DFT results

1. tetragonal AgSe3 in P4/mmm, No. 123: PET-OMAD-S (machine-learned potential) K0 45 GPa
2. rhombohedral Ga2Sc2YN5 in R-3m, No. 166, fixed YSc2In2N5 cell: PBEsol minimum optical phonon frequency ω_min at the Γ point (imaginary modes negative) 15.07 cm^-1, mean high-frequency relative permittivity 10.01, n_avg (long-wavelength limit, mean over directions) 3.164
3. trigonal Mg3P2 in P-3m1, No. 164: PBE volume 20.0 Å³/atom; vs expt.: Mg3P2 (Pn-3m): volume 20.75 Å³/atom (diffraction)
4. CdZn2O3 in P3m1, +1% biaxial strain in the (0001) plane: MACE-MPA-0 (machine-learned potential) volume 14.0 Å³/atom